Computed values

Formula	Symmetry	Case	Functional	Remark	Result	experiment
Ti2W3Tc	P4/mmm	-	DFT (PBEsol)	-	phonon-limited resistivity at 300 K 8 μΩ cm	-
CaSiN2	No. 33	gap: HSE06, wavelength: 589, thickness: 500	r2SCAN+rVV10 with independent particles and HSE06's gap, at 589 nm	-	refractive index at 589 nm, if that lies below the direct gap 2.11; birefringence at 589 nm, if that lies below the direct gap 0.019	-
BaPoO3	No. 221	-	r2SCAN+rVV10	-	energy of formation -2.0 eV/atom	-
Sr2BiInO6	No. 148	-	HSE06 hybrid DFT	-	theoretical band gap 1.9 eV	-
Ag3SeBr	No. 160	-	r2SCAN+rVV10	-	net moment 0.0 μB/atom	-
LiBa2LaPb2	No. 115	-	r2SCAN with spin-orbit coupling	-	band gap by r2SCAN with spin-orbit coupling 0.00 eV	-
Na2Ba	No. 180	-	r2SCAN meta-GGA	-	volume 49 Å³/atom	Na2Ba (P63/mmc): volume = 47.33 Å³/atom (diffraction)
LaMgZn	P-62m	-	isotropic Eliashberg theory in PBEsol	-	superconducting temperature by isotropic Eliashberg theory 1.2 K	-
Cs2K8U5O20	No. 12	-	r2SCAN, of the electrons alone, at long wavelengths	-	birefringence 0.228; refractive index 1.913	-
AuSnAs	Cc	-	HSE06 hybrid DFT	-	theoretical band gap 0.3 eV	-
Cs2Si2Se5	C2/c	-	r2SCAN+rVV10 with independent particles and HSE06's gap, where absorption reaches 1 per μm	by direct transitions alone, 0.26 eV above the indirect gap	photon energy at which absorption reaches 1 per μm 3.24 eV	-
TiS	No. 194	-	r2SCAN meta-GGA	-	density 4.48 g/cm³; energy above competing phases 65 meV/atom; cohesive energy 5.40 eV/atom; states at Fermi level 0.71 per eV per atom	density = 4.57 g/cm³ (x-ray)
cubic BaZrO3	Pm-3m	-	r2SCAN+rVV10	-	density-of-states mass of the electrons 1.51 mₑ; electron mass in the lightest direction 0.55 mₑ; electron mass in the heaviest direction 0.55 mₑ; electrons' distance to the next band at their edge 0.00 eV; density-of-states mass of the holes 6.68 mₑ; hole mass in the lightest direction 2.00 mₑ	-
ZrGeP4	No. 140	-	HSE06 hybrid DFT	-	theoretical band gap 0.0 eV	-
Cs5AgCl4	No. 166	-	r2SCAN meta-GGA	-	electronic permittivity 2.81; lowest optical vibration 25 cm⁻¹; highest vibration at Γ, with the longitudinal shift 148 cm⁻¹; frequency of Ag with the other atoms held 47 cm⁻¹	-
In2S3	No. 206	-	derived from perturbation theory for the dielectric response (r2SCAN)	-	largest principal refractive index 2.68; mean Born charge of In 3.68 e	-
Zn(OH)2	No. 4	-	HSE06 hybrid DFT	-	theoretical band gap 4.2 eV	-
KSnH3	No. 8	-	r2SCAN+rVV10	-	volume 20 Å³/atom	-
Cu2Al3	P-3m1	-	r2SCAN meta-GGA	-	phonon-limited resistivity at 300 K 7 μΩ cm	-
Hf2Ni2GaBi	P-4m2	no spin	r2SCAN meta-GGA	-	bulk modulus 134 GPa	-
LiSbP2Se6	No. 163	-	r2SCAN meta-GGA	-	static permittivity 20	-
Nb2WO7F	Cmmm	-	r2SCAN+rVV10	-	highest plasma frequency 5.45 eV; ratio of the highest to the middle plasma frequency 3.0	-
RbScCl4	No. 63	-	HSE06 hybrid DFT	-	theoretical least direct gap 4.62 eV	-
PbHfF6	No. 67	-	HSE06 hybrid DFT	-	theoretical least direct gap 6.63 eV	-
Ra2MgF6	No. 225	-	r2SCAN meta-GGA	-	energy of formation -4.0 eV/atom	-
LuRhH3	No. 221	-	anisotropic Eliashberg theory in PBEsol	-	superconducting temperature by anisotropic Eliashberg theory 5.1 K	-
Na3PO2S2	No. 8	-	r2SCAN+rVV10	-	energy of formation -1.7 eV/atom	-
In6WO12	No. 148	-	r2SCAN, of the electrons alone, at long wavelengths	-	refractive index 2.198; birefringence 0.062	-
Na2CdSiS4	No. 82	-	r2SCAN meta-GGA	-	static permittivity 8	-
AsCl5	No. 59	-	rev-vdW-DF2	-	energy of formation -0.6 eV/atom	-
Ba2GeBr	No. 62	-	r2SCAN+rVV10	-	energy of formation -1.3 eV/atom	-
La4PoO4Se	No. 123	-	r2SCAN+rVV10	-	volume 22 Å³/atom	-